Simulation summary

r2SCAN+rVV10 gives Pb$_3$Zn$_2$Te$_5$ (#119) an electron effective mass of 1.13 m_e.

r²SCAN predicts that Mg2OS (Pmmn) (-0.8% biaxial strain in the (001) plane) has a volume of 13.6 Å³/atom.

HSE12 predicts that Ag$_2$Cu$_3$Al$_2$ (#12) (remark: without LO-TO splitting) has a highest zone-center phonon of 259 cm-1.

HSE gives Zn$_2$Si (#225) (remark: without LO-TO splitting) a highest zone-center phonon of 231 cm-1.

r²SCAN gives Zr$_3$AlC (#221) (remark: without LO-TO splitting) a highest zone-center phonon of 588 cm-1.

N12 gives CuAu-ordered CuInSe$_2$ an energy relative to the I-42d structure of 3.18 meV/atom.

HSE gives Ag5Sn (P-62m) (+2% biaxial strain in the (0001) plane, other dimensions held) (remark: without LO-TO splitting) a highest zone-center phonon of 142 cm-1.

vdW-DF3-opt1 gives SnSi4Ge2C3 (Cm) (remark: doubtful: it includes the strain energy of another functional's geometry) an energy of mixing from SnSi4Ge5 and SnSi4C5 in the Imm2 structure of 278.4 meV/atom.

GGA-PBEsol predicts that Cd4S2SeTe (I-42m) (remark: doubtful) has a mean electronic relative permittivity of 7.743, a mean lattice thermal conductivity at 300 K of 5.150 W/(m K), a lattice thermal conductivity across the c axis at 300 K of 5.416 W/(m K), a lattice thermal conductivity along the c axis at 300 K of 4.616 W/(m K), a mean lattice thermal conductivity at 300 K with a single isotope of each element of 5.231 W/(m K) and a long-wavelength refractive index (mean over directions) of 2.783.

r²SCAN gives LaNiO3 (R-3c) a formation energy of -2.50 eV/atom.

GGA-PBEsol gives Ba$_9$Te$_2$Se (#12) a density of states within about 0.4 eV of the Fermi level of 1.317 states/eV per atom.

GGA-PBEsol predicts that CdMg3S2Te2 (Pm) has a lowest optical phonon at the zone centre (negative if imaginary) of 37.77 cm⁻¹.

Experiment gives SiO2 (P42/mnm) a highest zone-centre phonon of 966.2 cm⁻¹ (Raman). r²SCAN gives SiO$_2$ (#20) (remark: without LO-TO splitting) a highest zone-center phonon of 1262 cm-1.

rVV10 predicts that Ta$_2$CdCl$_6$ (#12) (fixed V$_2$CdCl$_6$ cell) (remark: without LO-TO splitting) has a highest zone-center phonon of 303 cm-1.

When unstrained Y6WO12 (R-3) is measured, the volume is 13.45 Å³/atom (diffraction). r²SCAN gives Y$_6$WO$_{12}$ (#148) (+1.5% isotropic strain within the (11$\bar{2}$0) plane) a volume of 13.7 Å³/atom.

r2SCAN+D3(BJ) gives PbCl4 (C2/c) (at 3 GPa) a longest distance from Cl to its first shell of neighbours of 2.391 Å and a change in volume of -16.57 %.